{"compound": "RbZn2BO3Br2", "space_group": "R32, no. 155", "system": "chlorine substitutional on bromine (ClBr), 1 of 8 replaced", "method": "HSE", "theoretical width of the largest electronic gap close to E_F [eV]": 5.382, "theoretical energy gap between occupied and unoccupied states [eV]": 5.382, "observed": "undoped RbZn2BO3Br2 (R32): optical gap = 5.79 eV (UV absorption edge)"}
{"compound": "KLiRhF6", "space_group": "P312, no. 149", "system": "(11-20) surface plane, film thickness 7.8 Å", "method": "HSE", "electron affinity χ [eV]": 7.07}
{"compound": "La2YLuO6", "space_group": "P21/c, no. 14", "system": "magnesium substitutional on lutetium (MgLu), 1 of 4 replaced", "method": "r²SCAN", "total magnetization of the cell [μ_B]": 0.958, "highest spin magnetic moment among all atomic sites [μ_B]": 0.076}
{"compound": "Sr2HgAsSb", "space_group": "Cmc21, no. 36", "system": "(010) surface plane, film thickness 16.7 Å", "method": "BLYP+D3", "VBM depth below vacuum [eV]": 2.02}
{"compound": "M'-YTaO4", "system": "antimony substitutional on tantalum (SbTa), 1 of 4 replaced", "method": "HSE", "remark": "doubtful: it includes the strain energy of another functional's geometry", "ΔE_sub [eV]": 5.64}
{"compound": "MnTiF6", "space_group": "Fm-3m, no. 225", "system": "chlorine substitutional on fluorine (ClF), 1 of 24 replaced", "method": "GGA-PBEsol", "ΔE_sub [eV]": 2.44}
{"compound": "A15 Mo3Pt", "space_group": "Pm-3n", "method": "AM05", "ν (Hill average)": 0.352, "v_L (polycrystal) [km/s]": 5.695, "S-wave velocity of the polycrystalline material [km/s]": 2.723, "Debye temperature (elastic) [K]": 367.9}
{"compound": "Ta2NiAl3", "space_group": "R-3m, no. 166", "system": "gold substitutional on nickel (AuNi), 1 of 4 replaced", "method": "TASK", "average DOS within approximately ±0.4 eV of the Fermi level [states/eV per atom]": 0.404}
{"compound": "Ta4AlS8", "space_group": "F-43m, no. 216", "method": "GGA-PBEsol", "a-axis length [angstrom]": 9.882}
{"compound": "La2NBi", "space_group": "P4/nmm, no. 129", "system": "(100) surface plane, film thickness 9.5 Å", "method": "HSE", "theoretical E_g^dir [eV]": 0.879}
{"compound": "Al2TaNbO8", "space_group": "Cm, no. 8", "system": "neutral aluminum-site vacancy (VAl) (site 1 of 2), 36 atoms/cell", "method": "r²SCAN", "total magnetization of the cell [μ_B]": 3, "highest spin magnetic moment among all atomic sites [μ_B]": 0.666}
{"compound": "CsVP2S7", "space_group": "C2, no. 5", "method": "r²SCAN", "volume [Å3/atom]": 26.0, "observed": "volume = 24.78 Å³/atom (293 K, diffraction)"}
{"compound": "TaCu5", "system": "thin film exposing the (101) face, thickness ≈ 10 Å, indexed as {301} in the underlying tetragonal cell, Ag substituted for the outermost Cu", "method": "r²SCAN", "average DOS within approximately ±0.2 eV of the Fermi level [states/eV per atom]": 0.423}
{"compound": "CsGeSbBr6", "space_group": "P312, no. 149", "system": "(11-20) surface plane, film thickness 10.8 Å", "method": "GGA-PBEsol", "mean nearest-neighbour distance [angstrom]": 2.757, "film thickness (nucleus to nucleus) [angstrom]": 9.879, "shortest interatomic distance [angstrom]": 2.470}
{"compound": "NbI3Br", "space_group": "C2/m, no. 12", "method": "PBE0-1/3", "theoretical energy band gap [eV]": 1.94}
{"compound": "InAl3As4", "space_group": "P3m1", "method": "r²SCAN", "a-axis length [angstrom]": 4.076, "unit-cell parameter c [angstrom]": 13.44}